{"formula": "Sc4O4S3", "sg": "Amm2, #38", "xc": "r²SCAN+rVV10", "V/N [Å³ per atom]": 14}
{"formula": "Ba4Cu2Si21", "sg": "Ama2", "xc": "r2SCAN meta-GGA", "V/N [Å³ per atom]": 20}
{"formula": "Mn2Pd5Cu", "sg": "I4/mmm, #139", "xc": "r2SCAN meta-GGA", "V/N [Å³ per atom]": 14}
{"formula": "Zr3Te2S4", "sg": "P3m1", "xc": "HSE06+D3", "V/N [Å³ per atom]": 23}
{"formula": "Ba7Cd(O2)8", "sg": "Cm, #8", "case": "without spin polarization", "xc": "PBE0", "V/N [Å³ per atom]": 16}
{"formula": "Y5Mo2O12", "sg": "C2, #5", "xc": "r²SCAN+U+rVV10", "V/N [Å³ per atom]": 13, "experiment": "Y5Mo2O12 (C2/m): volume = 13.10 Å³/atom (diffraction)"}
{"formula": "Li7Ni5V6O24", "sg": "P-1, #2", "xc": "r²SCAN+U", "V/N [Å³ per atom]": 10}
{"formula": "Ge3P4", "sg": "P-43m, #215", "xc": "r2SCAN meta-GGA", "V/N [Å³ per atom]": 20}
{"formula": "NbNiAs", "sg": "Pnma", "xc": "r²SCAN+rVV10", "V/N [Å³ per atom]": 14}
{"formula": "Ti4CrBi2", "sg": "I4/mcm, #140", "case": "without spin polarization", "xc": "r2SCAN meta-GGA", "V/N [Å³ per atom]": 20}
{"formula": "SrV2O6", "sg": "Pnma, #62", "xc": "r²SCAN+U", "V/N [Å³ per atom]": 12, "experiment": "volume = 12.49 Å³/atom (diffraction)"}
{"formula": "CaHf4N6", "sg": "Cmcm", "xc": "r2SCAN meta-GGA", "V/N [Å³ per atom]": 13}
{"formula": "La3ScO6", "sg": "R-3, #148", "xc": "r2SCAN meta-GGA", "V/N [Å³ per atom]": 17}
{"formula": "K16PbSi7Se8S16", "sg": "Cm, #8", "xc": "r²SCAN+rVV10", "V/N [Å³ per atom]": 28}
{"formula": "Ca4Ir6O19", "sg": "I23, #197", "xc": "r2SCAN meta-GGA", "V/N [Å³ per atom]": 13}
{"formula": "Ba2Ag7", "sg": "R-3m, #166", "xc": "r2SCAN meta-GGA", "V/N [Å³ per atom]": 24}
{"formula": "Tb2Tl", "sg": "Pmmn", "xc": "r2SCAN meta-GGA", "V/N [Å³ per atom]": 28, "experiment": "Tb2Tl (P63/mmc): volume = 27.65 Å³/atom (diffraction)"}
{"formula": "Zr6PdZn", "sg": "I4/mmm, #139", "xc": "r2SCAN meta-GGA", "V/N [Å³ per atom]": 21}
{"formula": "orthorhombic perovskite LaScO3", "xc": "r²SCAN+rVV10", "V/N [Å³ per atom]": 13, "experiment": "volume = 13.31 Å³/atom (diffraction)"}
{"formula": "Dy4Fe2N7", "sg": "C2/m, #12", "xc": "r2SCAN meta-GGA", "V/N [Å³ per atom]": 12}
{"formula": "Ca2AgAl", "sg": "Cmcm, #63", "xc": "DFT-LDA", "V/N [Å³ per atom]": 24}
{"formula": "Hf5CN4", "sg": "R-3m, #166", "xc": "r2SCAN meta-GGA", "V/N [Å³ per atom]": 12}
{"formula": "leiteite ZnAs2O4", "xc": "r²SCAN+rVV10", "V/N [Å³ per atom]": 14, "experiment": "volume = 14.33 Å³/atom (diffraction)"}
{"formula": "PaMnSi", "sg": "Pnma, #62", "xc": "r2SCAN meta-GGA", "V/N [Å³ per atom]": 18}